PBE+D3(BJ) run on CuAu-ordered GaAlN2 (P-4m2), -1.5% biaxial strain in the (110) plane finished: computed lowest direct bandgap = 2.730 eV
PW91 run on NbNi3 (I4/mmm), external pressure of 6 GPa finished: computed VBM–CBM gap = 0.00 eV
rigid-ion Morse (force field) run on BaFe2SnO6 (R32) finished: lowest zone-centre optic mode frequency (negative when imaginary) = -182.2 cm^-1
DFT-LDA run on Ga4Te2SeS (P3m1) finished: formation enthalpy = -0.44 eV/atom
SevenNet-0 (machine-learned potential) run on SnSiO4 (P21) finished: mean atomic volume = 16.6 A^3/atom
PBE0@PBE run on W2SSe3, sheet finished: computed VBM–CBM gap = 2.69 eV
PET-MAD-S 1.6 (machine-learned potential) run on Hg3SnSe2Te2 (Pmmm) finished: mean atomic volume = 27.0 A^3/atom
PBE0@PBE run on WSeTe, sheet, -1% biaxial strain in its plane (remark: doubtful) finished: VBM depth below vacuum = 5.85 eV
vdW-DF2 run on AgH4SbO4 (P2/m) finished: harmonic average of the effective mass of holes over crystal directions = 1.572 m₀
SevenNet-l3i5 (machine-learned potential) run on CsCl-type MnHg (remark: not the ground state) finished: mean atomic volume = 18.5 A^3/atom; vs experiment: volume = 18.38 Å³/atom (diffraction)
CHGNet 0.3.0 (machine-learned potential) run on HfCo2 (Fd-3m) finished: incompressibility = 169 GPa; vs experiment: bulk modulus = 167 GPa
PET-OMat-S (machine-learned potential) run on SnSi4Ge5 (I-4m2), (001) in-plane biaxial strain of -1.2% (remark: without LO-TO splitting) finished: top zone-centre optical mode = 394 cm^-1
GGA-PBEsol run on HfSSe, freestanding sheet finished: VBM depth below vacuum = 5.70 eV
TPSS run on zinc-blende CdTe (F-43m), (110) in-plane biaxial strain of -1% finished: strain energy = 1.331 meV/atom, average in-plane normal stress (+ tensile, − compressive) = -0.594 GPa
SevenNet-0 (machine-learned potential) run on RbLaAsCl (R3m), (0001) in-plane biaxial strain of -1% finished: mean atomic volume = 33.9 A^3/atom
GGA-PBEsol run on Pd4GeSi (P-6), (0001) in-plane biaxial strain of -0.5% finished: unit cell dimension a = 6.530 Å, c = 6.977 Å, density = 10.18 g/cm^3, ⟨d_NN⟩ = 2.475 Å, distance from silicon to the closest atom in its first coordination shell = 2.427 Å, longest Si bond length in the first coordination shell = 2.571 Å